compound; space group; system; theory; calculated smallest direct gap [eV]; experiment
In3Al4P3As4; R3m; at 4.5 GPa; DFT (PBEsol); 1.069; -
Zn2SSe; P-4m2; -; B3LYP; 3.175; -
ZnIn2Se4; I-4; -; HSE06 hybrid DFT; 1.839; smallest direct gap 1.82 eV (thiogallate, 300 K, optical)
high-temperature clinoenstatite (magnesium metasilicate); C2/c; -1.5% biaxial strain in the (001) plane; PW91; 4.807; unstrained MgSiO3 (enstatite, Pbca): band gap 8.8 eV (300 K, normal-incidence specular reflectance)
GeSi5C6; P3m1; -1.5% biaxial strain in the (0001) plane; GFN1-xTB (tight binding); 3.031; -
cubic boron monoarsenide; -; -; GW (G0W0 from PBE); 4.098; smallest direct gap 4.12 eV (298 K, ellipsometry)
indium yttrium aluminum nitride (In2YAlN4); Cm; -; DFT (PBE); 0.866; -
InGa2Al3N6; Cm; +0.5% uniaxial strain along [001]; HSE06@PBE; 3.200; -
ZrO2 (zirconium oxide); P42/nmc; -; AM05; 4.119; ZrO2 (tetragonal, P42/nmc): smallest direct gap 5.87 eV (film, nanostructure, 5 nm layers in Al2O3 nanolaminate, Al2O3 absorption subtracted, optical transmission and reflection)
magnesium cadmium zinc oxide (Mg2CdZnO4); P3m1; at 3 GPa; GW (G0W0 from PBEsol); 2.203; -
half-Heusler TiNiSn; F-43m; -; GW (G0W0 from PBE); 1.674; -
sodium lithium hydride (NaLiH2); P4/mmm; +2% biaxial strain in the (001) plane; DFT (PBE); 3.905; -
NaHF2 (sodium hydrogen fluoride); R-3m; -; GW (G0W0 from PBE); 11.50; -
W2S3Te; P3m1; -3.6% uniaxial strain along [1-100], other dimensions held; HSE06 hybrid DFT; 1.720; -
Pb3ZrTi2O9; Pmm2; -1% biaxial strain in the (100) plane; DFT (PBEsol); 2.260; -
Al4P3As; Amm2; +2.4% uniaxial strain along [010], other dimensions held; GW (G0W0 from PBE); 2.055; -
scandium aluminum indium nitride (ScAlIn2N4); P2/m; -; HSE06 hybrid DFT; 2.314; -
CsCNSe; Pnma; -; DFT (PBEsol); 3.742; -
Mo2SeTe3; P3m1; -; DFT-LDA; 0.848; -
RbH8InN4; P4/n; -; DFT (PBE); 2.792; -
fluorite-type barium dibromide; Fm-3m; -; GW (G0W0 from PBE); 6.840; -
Mg3S2Se; P3m1; -; r²SCAN0+D4; 4.640; -
HfSSe; -; freestanding sheet; HSEsol; 2.383; -
PbCsBrCl2 perovskite; P4/mmm; +1.5% uniaxial strain along [001]; GW (G0W0 from PBE); 2.703; unstrained PbCsBrCl2 (alloy, Pnma): band gap 2.88 eV
SiO2 (silicon(IV) oxide); P6322; +1.5% biaxial strain in the (11-20) plane; HSE06@PBE; 7.219; unstrained SiO2 (P42/mnm): optical gap 8.75 eV (single crystal, 290 K, optical absorption threshold)
tetragonal strontium zirconium oxide; I4/mcm; +0.8% uniaxial strain along [001]; HSE06@PBE; 5.540; -
AlB3N4; Pmm2; -; B3PW91; 4.707; -
gamma-trisilicon tetranitride; -; at 15 GPa; WC; 3.437; Si3N4 (γ, spinel, Fd-3m) at ambient pressure: band gap 5.05 eV (direct)
SnSiO4; P2; -; HSE06@PBE; 4.051; -
sodium lithium fluoride (NaLi2F3); P2/m; +1% biaxial strain in the (010) plane; DFT (PBE); 7.524; -
BaPbO3; Imma; started as Imma; DFT (PBE); 0.261; -
Mg2SnBr6; -; sheet, -1.6% biaxial strain in its plane; HSE03; 3.821; -